Crystal; Space group; measured; Method; Mean atomic volume [Å³/atom]
10H-SiC; No. 156; volume 10.34 Å³/atom (diffraction); DFT-PBE; 10.5
U₂VO₁₁P; No. 119; -; DFT-PBEsol; 19.5
ThPS; No. 129; -; r2SCAN+rVV10; 21.4
HgAgKSe₂; No. 36; -; r2SCAN+rVV10; 27.5
TaTi; No. 221; -; DFT-PBE; 17.5
Cs2CuInCl6; P-6m2; -; r2SCAN+rVV10; 27.3
BeFe₆As; No. 225; -; DFT-r2SCAN; 11.7
Mn2Ni2N; I4/mmm; -; DFT-PBE; 10.7
Ag₃Li₄Ge; No. 59; -; DFT-r2SCAN; 15.5
SnRb₂O₂F₂; No. 139; -; r2SCAN+rVV10; 16.5
AsClF6; P1; -; r2SCAN+D4; 16.4
Ta₇LuSr₃O₂₂; No. 149; -; DFT-r2SCAN; 13.0
Zn2Si2As3P; C2; -; DFT-r2SCAN; 20.8
NaOsO3; Pnma; -; r2SCAN+rVV10; 10.7
CeOs2Ir2B4; P42; -; DFT-PBE; 12.9
Na2CrBr4; C2/m; -; r2SCAN+rVV10; 27.6